Calculated properties

PW91 run on ordered FeS₀.₂₅Te₀.₇₅ in P4mm (remark: doubtful: it includes the strain energy of another functional's geometry) finished: energy relative to the Pmm2 structure = -7.07 meV/atom
PBE0 run on GaSc₃O₆ in R3, P = 8 GPa finished: theoretical smallest direct gap = 7.351 eV
HSE06@PBE run on Be₂Na₂O₃ in P2₁/c, +3.38% [001]/[010] shear strain finished: theoretical smallest direct gap = 6.179 eV
SCC-DFTB (tight binding) run on hexagonal diamond silicon in P6₃/mmc finished: volume = 20.4 Å³/atom; vs measured: Si (Fd-3m): volume = 20.02 Å³/atom (298 K, diffraction)